First-principles data

Q: What does r2SCAN+rVV10 give for Pb2ZrO4 (I4/mmm)?
A: The ΔHf is -2.26 eV per atom.

Q: What does r2SCAN+rVV10 give for Y3O3ICl2 (C2/m)?
A: The calculated minimum direct band gap is 4.91 eV.

Q: What does r2SCAN+U+rVV10 give for NdMnO3 (Pnma)?
A: The volume per atom is 11.9 Å³ per atom.
Experimentally, it has a volume of 11.90 Å³/atom (diffraction).

Task: estimate the DFT-PBE result for Cr2TiO4F2 (P42/mnm).
Answer: maximum on-site magnetic moment 2.28 Bohr magnetons, saturation magnetic polarisation Js 0.00 T and min(E_non-FM) − EFM -9 meV per magnetic atom

Task: estimate the DFT-HSE06 result for cubic BaSnO3 (Pm-3m).
Answer: calculated minimum direct band gap 2.95 eV
Measurements on BaSnO3 (Pm-3m) find a smallest direct gap of 3.57 eV (cubic perovskite, single crystal, 300 K, STEM-EELS).

Task: estimate the DFT-HSE06 result for RbBiO2 (R-3m).
Answer: calculated minimum direct band gap 2.70 eV

Q: What does DFT-r2SCAN give for Ti3Fe9Si4 (R-3m)?
A: The ΔHf is -0.42 eV per atom.

Q: What does r2SCAN+rVV10 give for ThS2I2 (C2/m)?
A: The calculated VBM–CBM gap is 2.46 eV.

Task: estimate the r2SCAN+rVV10 result for Tl2Ag3InTe4 (P42/mcm).
Answer: modulus of rigidity (G) 7 GPa and elastic modulus 19 GPa

Task: estimate the DFT-r2SCAN result for MgCo2O4 (Fd-3m).
Answer: magnetic moment per atom 0.00 μB/atom

Task: estimate the r2SCAN+U result for CuFeO3 (R-3).
Answer: Li insertion capacity 78 mAh/g and average Li intercalation voltage 2.51 V

Q: What does a test of r2SCAN+U+rVV10's magnetic order (no splitting calculated) give for LiVBr4 (P21/c)?
A: The average altermagnetic spin splitting (HSE06) is 0.000 eV.

Q: What does DFT-HSE06 give for KRaTeF (P4/nmm)?
A: The calculated VBM–CBM gap is 2.84 eV.

Q: What does r2SCAN+rVV10 give for Li2MnN2 (I-4)?
A: The volume per atom is 10.7 Å³ per atom.

Task: estimate the DFT-r2SCAN result for Ba2TiVO6 (Fm-3m).
Answer: volume per atom 12.5 Å³ per atom

Task: estimate the DFT-r2SCAN result for RbFeN2 (Fd-3m).
Answer: calculated density 4.53 g/cm^3, formation energy with respect to competing phases 177 meV per atom, atomization energy per atom 3.75 eV per atom and density of states at the Fermi energy 0.49 per eV per atom

Q: What does DFT-r2SCAN give for FeCrS3 (Pnma)?
A: The maximum on-site magnetic moment is 3.35 Bohr magnetons, the saturation magnetic polarisation Js is 0.00 T and the min(E_non-FM) − EFM is -235 meV per magnetic atom.

Q: What does DFT-PBEsol give for LiNiPO4·3H2O (P3) (compare: mixture)?
A: The V0 (PBEsol) is 7.83 Å³ per atom, the E_f (PBEsol) is -1.425 eV per atom and the largest atomic magnetic moment calculated with the PBEsol functional is 1.59 Bohr magnetons.

Q: What does DD-r2SCANH with spin-orbit coupling give for Rb2PbBr2Cl4 (I4/mmm)?
A: The calculated VBM–CBM gap is 2.71 eV.

Q: What does DFT-PBE give for PrFe2SiC (Cmcm) (no spin)?
A: The calculated density is 6.90 g/cm^3 and the density of states at the Fermi energy is 0.87 per eV per atom.

Task: estimate the DFT-r2SCAN result for TiOsSi (P-62m).
Answer: volume per atom 13.9 Å³ per atom

Q: What does DFT-r2SCAN give for Ti2NiP2 (P21/m)?
A: The magnetic moment per atom is 0.00 μB/atom.

Q: What does DFT-HSE06 give for AgBiCl6 (R-3)?
A: The calculated VBM–CBM gap is 0.21 eV.

Q: What does DFT-r2SCAN give for Li3Rh4Ga (Im-3m)?
A: The magnetic moment per atom is 0.05 μB/atom.

Q: What does DFT-PBE give for DyMg7 (Cmcm)?
A: The ΔHf is -0.04 eV per atom.

Q: What does r2SCAN+U+rVV10 give for WHBr2 (Cmcm)?
A: The volume per atom is 23.5 Å³ per atom.

Task: estimate the rev-vdW-DF2 result for Y2SeBr3 (Imm2).
Answer: ΔHf -1.77 eV per atom

Task: estimate the DFT-r2SCAN result for Li2BC (P3m1).
Answer: modulus of rigidity (G) 54 GPa and elastic modulus 134 GPa

Task: estimate the DFT-r2SCAN result for RhPdSi (Pnma).
Answer: calculated density 9.54 g/cm^3, formation energy with respect to competing phases -7 meV per atom, atomization energy per atom 5.49 eV per atom and density of states at the Fermi energy 0.46 per eV per atom

Task: estimate the DFT-r2SCAN result for Gd2Au2Cd (P4/mbm).
Answer: ΔHf -0.77 eV per atom

Task: estimate the DFT-r2SCAN result for GdPtCd (P-62m).
Answer: calculated density 11.74 g/cm^3, formation energy with respect to competing phases -37 meV per atom, atomization energy per atom 4.51 eV per atom and density of states at the Fermi energy 0.59 per eV per atom

Task: estimate the DFT-r2SCAN result for V9Ir3Si4 (Pmm2).
Answer: volume per atom 12.9 Å³ per atom